At the r2SCAN meta-GGA level, Ba2YInSe5 in Cmc21 (under biaxial strain of -1% in the (001) plane) shows a calculated band gap of 1.7 eV. Experiment gives unstrained Ba2YInSe5 (Cmc21) a band gap of 2.31 eV (powder, diffuse reflectance).

At the HSE03 level, MgZn3SeTe3 in P3m1 (under an applied pressure of 3 GPa) shows a calculated minimum direct band gap of 1.401 eV.